Simulation summary

When O6 Pt1 Sr2 Te1 (I4/m, no. 87) (in the Sr2NiTeO6 lattice) is calculated with HSE06, the computed smallest direct gap is 0.219 eV.
When Mo1 Te4 W1 (P-6m2, no. 187) (ε_[1-100] = -0.8%, uniaxial) is calculated with PBE0@PBE, the computed smallest direct gap is 2.039 eV.
We ran HSEsol on O5 S1 Ti1 (Pnma, no. 62) (biaxially strained by +1.6% in the (100) plane) and found that its computed smallest direct gap is 3.582 eV.
When In1 N5 Sc4 (Immm, no. 71) (ε_[001] = +1.2%, uniaxial) is calculated with GGA-PBEsol, the computed smallest direct gap is 0.692 eV.
When La3 O6 Sc1 (R-3, no. 148) is calculated with WC, the computed smallest direct gap is 3.924 eV.
When CdSnSi2O7 (C2) is calculated with PBE0, the computed smallest direct gap is 5.344 eV.
When B4 Cd1 H16 Mg1 (Cmm2, no. 35) is calculated with HSE06, the computed smallest direct gap is 5.816 eV.
When Mg1 O2 Zn1 (P3m1, no. 156) (shear strain of +1.5% between the [1-100] and [11-20] directions) is calculated with GGA-PBE, the computed smallest direct gap is 1.710 eV. As measured, Mg1 O2 Zn1 (alloy, P63mc) has a band gap of 4.5 eV (film).
When zinc-blende SiGe (F-43m, no. 216) (biaxially strained by -0.8% in the (110) plane) is calculated with GW (G0W0 from PBE), the computed smallest direct gap is 2.649 eV.
We ran PBE0@PBE on GaAlAs2 (P3m1) and found that its computed smallest direct gap is 2.187 eV.
We ran LDA on K2SnSe3 (P-1) and found that its computed smallest direct gap is 1.478 eV.
We ran PBE0@PBE on HfSiO4 (Cmmm) (-3% biaxial strain in the (001) plane, other dimensions held) and found that its computed smallest direct gap is 4.663 eV.
When Li2 Te4 Zn3 (P-43m, no. 215) (biaxially strained by +1.6% in the (111) plane) is calculated with revPBE+D3(BJ), the computed smallest direct gap is 1.378 eV.
When sulvanite Cu3NbS4 (P-43m) is calculated with HSE06, the computed smallest direct gap is 3.189 eV.
When zirconium tetraiodide (C2/c, no. 15) is calculated with GGA-PBEsol, the computed smallest direct gap is 1.665 eV.
When Ga3 In2 N5 (R3m, no. 160) ((0001) in-plane biaxial strain of +2%, no out-of-plane cell relaxation) is calculated with GGA-PBEsol (remark: doubtful: the gap is so narrow that the bands may be crossed or inverted), the computed smallest direct gap is 0.133 eV. As measured, Ga3 In2 N5 (alloy, P63mc) has a band gap of 2.05 eV (film, optical transmission).
When Ga7 In1 Se8 (P3m1, no. 156) (shear strain of +3.6% between the [1-100] and [0001] directions) is calculated with r²SCAN+rVV10, the computed smallest direct gap is 1.215 eV.
We ran AM05 on Ba1 O6 Pb1 Zr2 (Amm2, no. 38) and found that its computed smallest direct gap is 3.701 eV.
We ran GGA-PBEsol on CuPt-type InGaP2 ((0001) in-plane biaxial strain of +2%, no out-of-plane cell relaxation) and found that its computed smallest direct gap is 0.315 eV. In experiments on unstrained Ga0.5In0.5P (CuPt-ordered, R3m), the band gap is 1.85 eV (298 K, ordered alloy, smallest gap observed).
We ran GW (G0W0 from PBE) on Ge2 Se3 Sn2 Te1 (Pm, no. 6) and found that its computed smallest direct gap is 0.824 eV.
We ran GGA-PBEsol on Ga1 In2 Sb3 (Imm2, no. 44) (ε_[100] = +3.6%, uniaxial) (remark: doubtful: the gap is so narrow that the bands may be crossed or inverted) and found that its computed smallest direct gap is 0.068 eV.
When Al2AsSb (P-4m2) (+2% biaxial strain in the (001) plane, other dimensions held) is calculated with GGA-PBE, the computed smallest direct gap is 0.608 eV.
When Mg4 S1 Se2 Te1 (Pmm2, no. 25) is calculated with PBE0@PBE, the computed smallest direct gap is 3.512 eV.
When Mg3 O4 Zn1 (P-43m, no. 215) (biaxially strained by -1.5% in the (001) plane) is calculated with GGA-PBEsol, the computed smallest direct gap is 2.577 eV.
When Pb2SSe (R-3m) (-0.75% biaxial strain in the (0001) plane) is calculated with LDA, the computed smallest direct gap is 0.316 eV. In the lab, unstrained PbS0.5Se0.5 (alloy, Fm-3m) shows a band gap of 0.33 eV (300 K).
We ran HSE06@PBE on Ga2 In1 P3 (P3m1, no. 156) and found that its computed smallest direct gap is 1.785 eV.
When Mg1 Pb4 S3 Se2 (Cm, no. 8) is calculated with GGA-PBEsol, the computed smallest direct gap is 1.030 eV.
When marcasite-type RuP2 (Pnnm) is calculated with r²SCAN, the computed smallest direct gap is 1.124 eV.
When hafnium titanate (P-4m2, no. 115) (in the HfZrO4 lattice) is calculated with GW (G0W0 from LDA), the computed smallest direct gap is 3.711 eV.
We ran GW (G0W0 from PBE) on AgTaO3 (Pm-3m) (+1.5% biaxial strain in the (001) plane) and found that its computed smallest direct gap is 3.548 eV.
When Al2 As3 Ga2 P1 (P-4m2, no. 115) (biaxially strained by +1% in the (001) plane) is calculated with r²SCAN, the computed smallest direct gap is 1.547 eV.
When 6H-ZnS (P63mc) is calculated with LDA, the computed smallest direct gap is 2.173 eV. In the lab, it shows a band gap of 3.84 eV (6H).